Q: What does HSE06+D3 give for spinel Yb2CdS4?
A: The E_f is -1.74 eV per atom.

Task: estimate the PBE result for γ-titanium monoaluminide (P4/mmm).
Answer: E_f -0.41 eV per atom
Measurements on TiAl (P4/mmm) find a formation enthalpy of -0.377 eV per atom.

Q: What does r2SCAN give for Lu5Si3 (P63/mcm)?
A: The E_f is -0.76 eV per atom.

Q: What does r2SCAN+rVV10 give for C15 ZrMo2 (Fd-3m)?
A: The E_f is -0.12 eV per atom.
Experiment gives ZrMo2 (Fd-3m) a formation enthalpy of -17.4 kJ/mol (powder, high-temperature direct synthesis calorimetry).